First-principles data

rev-vdW-DF2 gives MoTlOCl4 (space group C2) a magnetic moment of 0.1 μB/atom.
DFT (PBEsol) predicts that FeCoSn (space group P63/mmc, #194) has a volume of 14 Å³/atom.
HSE12s gives YCuSe2 (space group C2/m, #12) (remark: without LO-TO splitting) a highest zone-center phonon of 212 cm-1.
r²SCAN+D4 gives As2SSe2 (space group C2/m, #12) a hole mass (harmonic mean over directions) of 0.445 m_e and a median energy of the optical transitions of 3.160 eV.
vdW-DF2 predicts that C10O10Mn2 (space group C2/c, #15) (remark: doubtful) has an electron effective mass of 3.85 m_e.
DFT (PBEsol) gives trirutile MgBi2O6 (biaxial ε∥ = +2%, (001) plane) an energy relative to the unstrained cell of 5.820 meV/atom and a mean in-plane stress, positive in tension of 3.873 GPa.
PBEsol+DMFT predicts that GdNi2P2 (space group I4/mmm, #139) (-0.8% [100] uniaxial strain) has a largest lasting moment of a d shell in the paramagnet of 0.042 μB, a largest instantaneous moment of a d shell of 0.967 μB and a mass enhancement of the quasiparticles of 1.144.
r2SCAN meta-GGA gives HoAs2O4I (space group P4/mmm, #123) a calculated band gap of 0.0 eV.
In experiments on C2H4O2SSe (Pc), a = 5.62, b = 5.429 Å (single crystal, 173 K, single-crystal X-ray diffraction, on the paper's own axes). HSE06+D3 predicts that C2H4O2SSe (space group Pc) has a lattice constant a of 5.708 Å, a lattice constant b of 5.407 Å, a lattice constant c of 8.852 Å, a density of 2.371 g/cm³, a mean distance to the nearest neighbour of 1.278 Å and a β of the conventional cell of 118.7 °.
HSE06+D3(BJ) predicts that BaBi4O6Br2 (space group I4/mmm, #139) has a formation energy of -1.5 eV/atom.
r2SCAN meta-GGA predicts that ordered Sn0.5Ge0.5 (space group C2/m, #12) (remark: doubtful) has a mean Fermi velocity of 9.159 10⁵ m/s.
When unstrained CdF2 (CaF2 type, Fm-3m) is measured, the Debye temperature is 317 K (298 K, diffraction, X-ray Debye-Waller factors). When unstrained CdF2 (Fm-3m) is measured, the shear modulus is 33 GPa. When unstrained CdF2 (fluorite, Fm-3m) is measured, the Poisson's ratio is 0.36 (295 K, Hill average of single-crystal constants, ultrasonic pulse), the longitudinal speed of sound is 4.838 km/s (295 K, Hill average of single-crystal constants, ultrasonic pulse) and the transverse speed of sound is 2.274 km/s (295 K, Hill average of single-crystal constants, ultrasonic pulse). DFT (PBEsol) predicts that CdF2 (space group Pnma) (on the lattice of CaF2) has a shear modulus (Hill average) of 23.90 GPa, a Young's modulus (Hill average) of 65.20 GPa, a Poisson's ratio (Hill average) of 0.364, a longitudinal speed of sound in a polycrystal of 4.048 km/s, a transverse speed of sound in a polycrystal of 1.873 km/s and an elastic Debye temperature of 272.7 K.
Measurements on unstrained AmOCl (P4/nmm) find a volume of 18.08 Å³/atom (diffraction). HSE06 hybrid DFT gives AmOCl (space group P4/nmm) (+2.25% uniaxial strain along [110]) a volume of 18 Å³/atom.
r2SCAN meta-GGA predicts that HfTiZr4Si4 (space group P4/m) has a volume of 18 Å³/atom.
r2SCAN meta-GGA gives VMo5Si2 (space group P-4m2, #115) (constrained to the VMo5Ge2 lattice) a density of states within about 0.2 eV of the Fermi level of 0.487 states/eV per atom.
TASK gives CsMg4Bi3 (space group P4/mmm, #123) a hole mass (harmonic mean over directions) of 0.756 m_e.